* sodium magnesium arsenide (NaMgAs) [No. 129], [001] axis strained uniaxially by -1.5%: PBE atomic volume 23.2 A^3/atom [experiment: unstrained NaMgAs (P4/nmm): volume 23.18 Å³/atom (diffraction)]
* ScAlTe2H2 [No. 25], at 8 gigapascals: PBEsol atomic volume 14.8 A^3/atom